DFT results

formula, symmetry, case, functional, remark, result, expt.
Bi₂CuTi₄(101) surface, "I4/mcm, #140", film 4.4 angstroms in thickness, DFT (PBEsol), -, average DOS within approximately ±0.2 eV of the Fermi level 1.533 states/eV per atom, -
AgMg₃Ba₂, "R3̄m, #166", "Zr substituting for Ba, on 1 of 8 sublattice sites", r2SCAN meta-GGA, -, average DOS within approximately ±0.4 eV of the Fermi level 0.833 states/eV per atom, -
Cu4Al3, R3, -, SOGGA, -, average volume per atom 13 A^3/atom, -
YPd2Si2, -, "(100) film, about 8 Å thick, with Pt for the outermost Pd", HSEsol, -, average DOS within approximately ±0.2 eV of the Fermi level 0.358 states/eV per atom, -
Al₄NiSc₂Si₂, -, "(001) film, ca. 9 Å thick, in the ordered crystal's own setting, outermost Sc sites occupied by Hf", HSE06 hybrid DFT, -, average DOS within approximately ±0.2 eV of the Fermi level 0.373 states/eV per atom, -
RhLa₂(112̄0) surface, "R3̄m, #166", film 8.5 angstroms in thickness, HSE06 hybrid DFT, -, electron work function 2.9 eV, -
Al5AsP3Sb, Cm, -, r2SCAN meta-GGA, -, bulk elastic modulus 79 GPa, -
orthorhombic perovskite MgTiO3, Pnma, -, MACE-MPA-0 (machine-learned potential), -, average volume per atom 10 A^3/atom, MgTiO3 (R-3): volume = 10.26 Å³/atom (diffraction)
SrMoO4, Cmcm, "(100) surface, 11.4 Å film", SevenNet-l3i5 (machine-learned potential), -, surface energy γ 0.2 J/m^2, -
Ni₂VSi₃, "P4̄m2, #115", -, DFT (PBEsol), "doubtful: the average over energy may be far from the value at the Fermi level itself, and can even change the other way", average DOS within approximately ±0.4 eV of the Fermi level 0.657 states/eV per atom, -
pyrite-type PdS₂, "Pa3̄, #205", -, MACE-MPA-0 (machine-learned potential), -, heat of formation -0.2 eV atom⁻¹, PdS2 (Pbca): formation enthalpy = -81.2 kJ/mol (298 K)
InSc₂Cu₃O₆, "C2/m, #12", -, HSE06 hybrid DFT, -, heat of formation -2.1 eV atom⁻¹, -